Simulation summary

[rev-vdW-DF2] molybdenum vanadium selenide MoVSe4 (P-6m2, #187): DOS near EF (about ±0.2 eV) = 0.306 states/eV per atom, spin polarization P close to the Fermi level = -28.35 %, largest single-site spin moment (m_max) = 0.792 μ_B
[PBEsol] intermetallic WMn3Zn4 (P4/mmm, #123): heat of formation = 0.2 eV/atom
[r²SCAN] tantalum niobium vanadium oxide Ta2NbVO10 (Pm, #6), -2.4% biaxial strain in (001), no Poisson relaxation: mean nearest-neighbour distance = 1.828 angstrom, shortest V–X distance (X in the first shell) = 1.605 angstrom, largest V–ligand distance in the first coordination shell = 2.022 angstrom
[GFN1-xTB (tight binding)] GeSi5 (P3m1, #156), biaxially strained by -2% in the (0001) plane (remark: doubtful: the gap is so narrow that the bands may be inverted): hole effective mass (harmonic mean over directions) = 0.364 mₑ
[PBEsol] B3As2Sb (P3m1, #156), -2.4% strain along the [0001] axis, no transverse cell relaxation (remark: without LO-TO splitting): highest phonon wavenumber at q = 0 (without LO–TO splitting) = 726 1/cm
[BLYP] Ta2CN (P-6m2), +2.4% uniaxial strain along [0001]: cell volume per atom = 12 Å³/atom
[PBEsol] intermetallic PtCoCuAl (P4mm, #99): calculated VBM–CBM gap = 0.0 eV
[PET-OMAD-S (machine-learned potential)] Hg2Ge2N3Cl3 (R3, #146): elastic stiffness c11 = 146.8 GPa, elastic stiffness c12 = 132.4 GPa, elastic stiffness c13 = 39.70 GPa, elastic stiffness c33 = 65.72 GPa, elastic stiffness c44 = -7.32 GPa
[HSE06@PBE] hafnium selenide HfSe2 (P2_1/c, #14), biaxially strained by +1% in the (100) plane: calculated lowest direct bandgap = 1.770 eV; vs expt.: unstrained HfSe2 (1T, P-3m1): smallest direct gap 2.02 eV (reflectivity)
[HSE06@PBE] rutile GeO2 (P4_2/mnm, #136), -1.5% [001] uniaxial strain: calculated lowest direct bandgap = 3.354 eV; vs expt.: unstrained GeO2 (rutile, P42/mnm): band gap 4.68 eV (10 K, optical absorption)
[PBE+D3(BJ)] copper zinc chloride CuZnCl4 (P-4m2, #115), biaxially strained by -0.75% in the (001) plane: strain perpendicular to the (001) plane = 1.059 %
[AM05] intermetallic Fe3Co4Pt (Cmmm, #65), -1.2% [001] uniaxial strain: net magnetic moment μ = 1.9 μ_B/atom
[GFN1-xTB (tight binding)] GeSi4C4Sn (R3m, #160), biaxially strained by -0.8% in the (0001) plane: DOS near EF (about ±0.2 eV) = 0.103 states/eV per atom
[PBE] TiSi2O6 (C222, #21): largest Ti–ligand distance in the first coordination shell = 1.814 angstrom
[PBEsol] PbS2 (I4/mcm), +1% biaxial strain in the (100) plane, other dimensions held: strain energy = 1.571 meV atom⁻¹, mean in-plane stress σ∥ (positive = tensile) = 1.192 GPa
[GW (G0W0@PBEsol)] GeSi2 (Imma, #74): calculated VBM–CBM gap = 0.9 eV
[r2SCAN+SOC] barium zirconium tin oxide Ba2ZrSnO6 (Fm-3m, #225): cell volume per atom = 14 Å³/atom
[PBE+D3(BJ)] gallium arsenide GaAs, at 3 gigapascals: hole effective mass (harmonic mean over directions) = 0.089 mₑ; vs expt.: GaAs (zincblende, F-43m) at ambient pressure: hole mass 0.45 m_e
[PBEsol] scandium aluminum nitride Sc4Al3N7 (Immm, #71), biaxially strained by -1.2% in the (001) plane (remark: doubtful): me* = 0.29 mₑ
[MS2] GaAl2As3 (P3m1), +0.8% uniaxial strain along [1-100]: me* = 0.10 mₑ
[PBEsol] beta-AlLi, biaxially strained by +2% in the (111) plane (remark: without LO-TO splitting): highest phonon wavenumber at q = 0 (without LO–TO splitting) = 377 1/cm
[MACE-MPA-0 (machine-learned potential)] hafnium zirconium niobium nitride Hf2ZrNb3N6 (P3m1, #156), +2% biaxial strain in (0001), no Poisson relaxation: strain energy = 15.60 meV atom⁻¹, mean in-plane stress σ∥ (positive = tensile) = 10.26 GPa
[PBE+U] vanadium chromium gallium oxide VCr2GaO6 (C2, #5): cell volume per atom = 10 Å³/atom
[Stillinger-Weber (force field)] Zn5CdS5Se (P3m1, #156), biaxially strained by +1% in the (11-20) plane: cell volume per atom = 21 Å³/atom
[PBEsol] titanium iron oxide TiFeO3 (Cmcm, #63): heat of formation = -2.2 eV/atom; vs expt.: TiFeO3 (ilmenite, R-3): formation enthalpy -1233.3 kJ/mol (298 K)
[revPBE] intermetallic TaRuIrCo (Pmmm, #47): DOS near EF (about ±0.2 eV) = 0.848 states/eV per atom, avg. Fermi velocity vF = 3.850 10⁵ m/s
[r²SCAN] barium yttrium indium selenide Ba2YInSe5 (Cmc2_1, #36): cell volume per atom = 30 Å³/atom; vs expt.: volume 29.37 Å³/atom (153 K, diffraction)
[PBEsol] Al4P2AsSb (Cm): calculated lowest direct bandgap = 0.810 eV
[HSE06] scandium aluminum nitride ScAlN2 (P3m1, #156), +3.6% [11-20] uniaxial strain: calculated VBM–CBM gap = 4.3 eV
[PBE] orthorhombic ZnGeN2, +3% [010] uniaxial strain: me* = 0.16 mₑ
[PBE] cesium copper titanium nitride CsCuTiN2 (P-4m2, #115): calculated lowest direct bandgap = 1.083 eV
[PBE] Al3P2As (P3m1, #156), +0.5% [0001] uniaxial strain: calculated lowest direct bandgap = 2.328 eV